Simulation summary

We ran HSE06@PBE on F$_8$GeSnSr$_2$ (P4mm, no. 99) and found that its theoretical electronic band gap is 4.61 eV.
When Hf4ZrSe10 (P-3m1) (-2.4% biaxial strain in the (0001) plane) is calculated with r2SCAN+D3(BJ), the theoretical electronic band gap is 0.33 eV.
We ran DFT (PBEsol) on TiMnGa2 (Cmmm) (+2.25% biaxial strain in the (001) plane, other dimensions held) and found that its theoretical electronic band gap is 0.00 eV.
We ran rev-vdW-DF2 on HfV4Si3 (I4/mcm) and found that its theoretical electronic band gap is 0.00 eV.
When Se (P3$_1$21, no. 152) is calculated with r2SCAN+rVV10, the theoretical electronic band gap is 1.05 eV. In experiments on it, the band gap is 1.85 eV.
When LiZnPS4 (I-4) is calculated with hybrid DFT (HSE06), the theoretical electronic band gap is 3.79 eV. As measured, it has an optical gap of 3.38 eV (at an unstated temperature).
We ran HSE06@PBE on InS (P63/mmc) and found that its theoretical electronic band gap is 1.52 eV. When InS (β, orthorhombic, Pnnm) is measured, the band gap is 2.07 eV (indirect).
We ran rSCAN on CHf$_5$N$_4$ (R-3m, no. 166) and found that its theoretical electronic band gap is 0.00 eV.
When CoPt2NiGe4 (Pm) (+1.6% uniaxial strain along [100]) is calculated with vdW-DF-C09, the theoretical electronic band gap is 0.00 eV.
We ran HSE06@PBE on GaN (P63/mmc) and found that its theoretical electronic band gap is 2.46 eV. In experiments on GaN (wurtzite, P63mc), the band gap is 3.4 eV (optical).
We ran revPBE on In3GaAl4O12 (R3) and found that its theoretical electronic band gap is 2.87 eV.
We ran PBE+D3(BJ) on Al2PAs (Cm) (on the lattice of Ga2PAs) and found that its theoretical electronic band gap is 1.48 eV.
We ran DFT (PBE) on a sheet of HfNCl and found that its theoretical electronic band gap is 2.36 eV.
We ran HSE06@PBE on N$_8$PbSi$_5$ (Pm, no. 6) (using the GeSi$_5$N$_8$ cell parameters) and found that its theoretical electronic band gap is 2.99 eV.
We ran PBE0 on Ge$_5$Si$_3$ (P3m1, no. 156) (pressure: 0.5 GPa) and found that its theoretical electronic band gap is 1.55 eV.
We ran PBE+D3(BJ) on HfS$_8$Sn$_3$ (P2/m, no. 10) (using the HfSn$_3$Se$_8$ cell parameters) (remark: doubtful: the gap is so narrow that the bands may be crossed or inverted) and found that its theoretical electronic band gap is 0.13 eV.
When In$_2$N$_3$Y (P-3m1, no. 164) is calculated with hybrid DFT (HSE06), the theoretical electronic band gap is 1.73 eV.
When Mg3HgTe4 (R3m) (on the lattice of Cd3HgTe4) is calculated with DFT (PBEsol), the theoretical electronic band gap is 0.62 eV.
When t-O$_2$Zr (uniaxial strain ε = -1% along [100]) is calculated with revPBE, the theoretical electronic band gap is 4.08 eV. When unstrained O2Zr (tetragonal, P42/nmc) is measured, the band gap is 5.8 eV.
When HfO$_4$Sn (Cmmm, no. 65) is calculated with DFT (LDA), the theoretical electronic band gap is 2.01 eV.
When CdTm (Pm-3m, no. 221) is calculated with PW91, the theoretical electronic band gap is 0.00 eV.
When Al$_3$As$_4$Ga (Amm2, no. 38) (-1.2% biaxial strain parallel to (100)) is calculated with HSE06@PBE, the theoretical electronic band gap is 1.83 eV. When unstrained Ga0.25Al0.75As (alloy, F-43m) is measured, the band gap is 2.0 eV (300 K, indirect, Schottky barrier photoresponse).
When white tin (Sn) (-1% biaxial strain parallel to (001)) is calculated with DFT (PBE), the theoretical electronic band gap is 0.00 eV. When unstrained Sn (I41/amd) is measured, the band gap is 0 eV (a metal, no gap).
We ran DFT (PBEsol) on Mo$_6$TaTi (P4/mmm, no. 123) (uniaxial strain ε = +3% along [100]) and found that its theoretical electronic band gap is 0.00 eV.